{"formula": "AlB2-type YB2", "sg": "P6/mmm", "experimental value": "volume = 12.12 Å³/atom (diffraction)", "xc": "r2SCAN meta-GGA", "cell volume per atom [Å³/atom]": 12.1}
{"formula": "Bi2Se3Sn2Te3", "sg": "P-1, No. 2", "case": "periodic 2/2 multilayer", "xc": "rev-vdW-DF2", "cell volume per atom [Å³/atom]": 30.5}
{"formula": "MgCuAgSnTe4", "sg": "P2", "case": "2 + 2 superlattice", "xc": "r2SCAN meta-GGA", "cell volume per atom [Å³/atom]": 31.7}
{"formula": "Cr3Si-type PtTi3", "experimental value": "volume = 15.91 Å³/atom (diffraction)", "xc": "r2SCAN meta-GGA", "cell volume per atom [Å³/atom]": 15.9}
{"formula": "Yb-Pd-Pt-Pb compound YbPdPtPb", "sg": "P4/mmm, No. 123", "case": "periodic 2/2 multilayer", "xc": "r2SCAN meta-GGA", "remark": "doubtful: two programs disagree under PBEsol", "cell volume per atom [Å³/atom]": 19.7}
{"formula": "PSU", "sg": "P4/nmm, No. 129", "experimental value": "volume = 19.34 Å³/atom (diffraction)", "xc": "r2SCAN meta-GGA", "cell volume per atom [Å³/atom]": 19.9}
{"formula": "magnesium thioaluminate", "sg": "I-4, No. 82", "experimental value": "MgAl2S4 (Pnma): volume = 19.10 Å³/atom (diffraction)", "xc": "DFT (PBEsol)", "cell volume per atom [Å³/atom]": 21.7}
{"formula": "MgVIrZn", "sg": "F-43m", "xc": "HSE06 hybrid DFT", "cell volume per atom [Å³/atom]": 14.2}
{"formula": "Al2Co2Pt2TaTi", "sg": "Pmm2, No. 25", "case": "periodic 1/1 multilayer", "xc": "EAM (force field)", "cell volume per atom [Å³/atom]": 14.7}
{"formula": "AsPTa", "sg": "Cm, No. 8", "xc": "DFT-LDA", "cell volume per atom [Å³/atom]": 16.3}
{"formula": "hafnium titanium arsenide HfTiAs", "sg": "I4/mmm, No. 139", "case": "periodic 1/1 multilayer", "xc": "r2SCAN meta-GGA", "cell volume per atom [Å³/atom]": 17.9}
{"formula": "calcium yttrium sulfide CaYS2", "sg": "P4/mmm, No. 123", "xc": "DFT (PBEsol)", "cell volume per atom [Å³/atom]": 21.0}
{"formula": "Hf-Ti-Pd compound HfTiPd6", "sg": "P4/mmm, No. 123", "case": "periodic 1/1 multilayer", "xc": "r2SCAN meta-GGA", "cell volume per atom [Å³/atom]": 15.3}
{"formula": "Ti-Ag compound Ti4Ag", "sg": "I4/mmm, No. 139", "xc": "HSEsol", "cell volume per atom [Å³/atom]": 16.7}
{"formula": "magnesium zinc sulfide MgZnS2", "sg": "P3m1, No. 156", "case": "periodic 1/1 multilayer", "xc": "WC", "cell volume per atom [Å³/atom]": 21.4}
{"formula": "α-titanium", "sg": "P63/mmc, No. 194", "experimental value": "volume = 17.64 Å³/atom (diffraction)", "xc": "EAM (force field)", "cell volume per atom [Å³/atom]": 17.9}